Calculated properties

compound, symmetry, system, functional, volume [Å³ per atom], experimental value
ScTi4Cu, P4/mmm, -, DFT (r2SCAN), 17.5, -
Mg4NaSb3, "P4/mmm, No. 123", P = 2 GPa, DFT (r2SCAN), 27.6, -
cubic titanium dioxide, "Fm-3m, No. 225", -, PBE0, 9.1, TiO2 (P42/mnm): volume = 10.41 Å³/atom (diffraction)
B5P2AsBi2, "C2, No. 5", P = 5 GPa, DFT (r2SCAN), 14.5, -
HfZrSbP, R3m, -, DFT (r2SCAN), 20.9, -
PtSbTe, Pmn21, -, DFT (r2SCAN), 25.1, -
calcium trisulfide, "Aea2, No. 41", biaxially strained by -0.75% in the (001) plane, PET-OMAD-S (machine-learned potential), 21.1, -
Al2GaAs3, "Immm, No. 71", -, DFT (r2SCAN), 18.5, -
MgSrSbH, "P3m1, No. 156", -, DFT (r2SCAN), 23.7, -
BaMgAu2Sn, I-4m2, -, SevenNet-0 (machine-learned potential), 26.4, -
MoNb4, "I4/m, No. 87", biaxially strained by +0.5% in the (001) plane, hybrid DFT (HSE06), 17.4, -
ZnNiY2Si2, "Pmm2, No. 25", P = 10 GPa, HSEsol, 16.6, -